Benchmark for Cs2CdSn3Se8 (P212121)

Density. Calculations give 4.85 g/cm³ with r²SCAN+rVV10. In the lab it is 4.845 g/cm³ (orthorhombic, calculated from X-ray cell).

Volume. Calculations give 37.81 Å³/atom with GGA-PBE, 33.03 Å³/atom with GGA-PBEsol, 33.77 Å³/atom with r²SCAN+D3, 35.49 Å³/atom with MS2, 35.44 Å³/atom with r²SCAN, 35.43 Å³/atom with r²SCANh, 30.72 Å³/atom with DFT-LDA, 37.02 Å³/atom with PBE0, 33.17 Å³/atom with PBE+D3, 38.16 Å³/atom with BEEF-vdW, 32.68 Å³/atom with vdW-DF-cx, 35.27 Å³/atom with r²SCAN0, 34.12 Å³/atom with rVV10 and 37.18 Å³/atom with HSE. Experiment gives 33.44 Å³/atom (293 K, diffraction).

Band gap. Calculations give 2.35 eV with GLLB-SC, on the r²SCAN+rVV10 structure, 2.29 eV with r²SCANh, 2.46 eV with G0W0 from r²SCAN, on the r²SCAN+rVV10 structure, 0.90 eV with vdW-DF3-opt2, 0.86 eV with DFT-LDA, 2.33 eV with HSE, 1.52 eV with HLE17, on the r²SCAN+rVV10 structure, 3.00 eV with PBE0, 1.32 eV with GGA-PBE, 1.68 eV with r²SCAN, 1.63 eV with r²SCAN+D4, 1.45 eV with r²SCAN+rVV10, corrected for spin-orbit coupling, 1.04 eV with GGA-PBEsol and 1.59 eV with r²SCAN+D3. Experiment gives 2.16 eV (orthorhombic).